{"formula": "Zr6TiFe14Co8", "sg": "Fm-3m", "xc": "DFT-r2SCAN", "volume [Å³/atom]": 14}
{"formula": "K2Cu2HfSe4", "sg": "C2/m", "xc": "DFT-r2SCAN", "volume [Å³/atom]": 23}
{"formula": "RhSn2", "sg": "Fm-3m", "xc": "DFT-r2SCAN", "volume [Å³/atom]": 21, "observed": "RhSn2 (I4/mcm): volume 19.25 Å³/atom (diffraction)"}
{"formula": "Cs3TaS4", "sg": "Pnma", "xc": "DFT-HSE06", "volume [Å³/atom]": 37, "observed": "volume 35.46 Å³/atom (153 K, diffraction)"}
{"formula": "LiAuB2S5", "sg": "C222_1", "xc": "DFT-r2SCAN", "volume [Å³/atom]": 22}
{"formula": "Li5Ga2Al3S10", "sg": "C2", "xc": "DFT-PBE", "volume [Å³/atom]": 20}
{"formula": "CsRuWO6", "sg": "Imma", "xc": "DFT-r2SCAN", "volume [Å³/atom]": 15}
{"formula": "lithium borocarbide", "sg": "P-6m2", "xc": "DFT-PBE", "volume [Å³/atom]": 8}
{"formula": "CsYZnS3", "sg": "Cmcm", "xc": "DFT-r2SCAN", "volume [Å³/atom]": 27}
{"formula": "Pr3Ru3I", "sg": "R-3m", "xc": "DFT-PBEsol", "volume [Å³/atom]": 27}
{"formula": "ZnHfN2", "sg": "R-3m", "xc": "DFT-r2SCAN", "volume [Å³/atom]": 12}
{"formula": "LaMgPd", "sg": "P-62m", "xc": "DFT-PBE", "volume [Å³/atom]": 24}